First-principles data

crystal & space group & case & functional & result & observed \\
\hline
HfTiBe2Si2 & P-3m1 & - & r²SCAN & volume 13.3 Å³/atom & - \\
U2Re2C3 & C2/m & wavelength: 633, thickness: 10 & r²SCAN & mean absorption of a small sphere in water from 400 to 700 nm 12.0 μm² per μm³; mean absorption of a small sphere in water from 700 to 1350 nm 4.0 μm² per μm³; mean ε2 of the transitions between bands from 800 to 2500 nm 37.8 & - \\
NaIn2S3 & Immm & - & r2SCAN+rVV10 & shear modulus 35 GPa; Young's modulus 88 GPa & - \\
BaCo2Sb2O8 & R-3 & double counting: following, bands: pbesol, kelvin: 600, wavelength: 633 & PBEsol+DMFT at 600 K with no U on the anions & gap of the paramagnet in DMFT's optics 0.8 eV; reflectance at 633 nm by DMFT 16 %; absorption coefficient at 633 nm by DMFT 1.8 per μm; photon energy at which an insulator's absorption reaches 5 per μm by DMFT 2.3 eV; solar absorptance of a 200 nm film by DMFT 34 % & - \\
CaAlBS4 & Ama2 & - & r²SCAN & formation energy -1.32 eV/atom & - \\
Na2BiAsS4 & P1 & - & at 0 K, r2SCAN+rVV10 & largest clamped Pockels coefficient r 69.78 pm/V; largest clamped n³r 1782.7 pm/V; clamped n³r over the permittivity along the field in the best direction 58.30 pm/V & - \\
CuSbTe2 & Pnma & temperature: 600, carriers: holes, doping: 19 & r²SCAN & ratio of the best axis's peak power factor with holes at 600 K by AMSET to the worst axis's at that doping 4.7; peak figure of merit with holes at 600 K for an assumed lattice 0.62; holes' deformation potential 1.5 eV; electronic permittivity, as AMSET was given it 20.1 & - \\
K3VO4 & P213 & - & r2SCAN+rVV10 & volume 17.2 Å³/atom & K3VO4 (I-42m): volume = 17.82 Å³/atom (diffraction) \\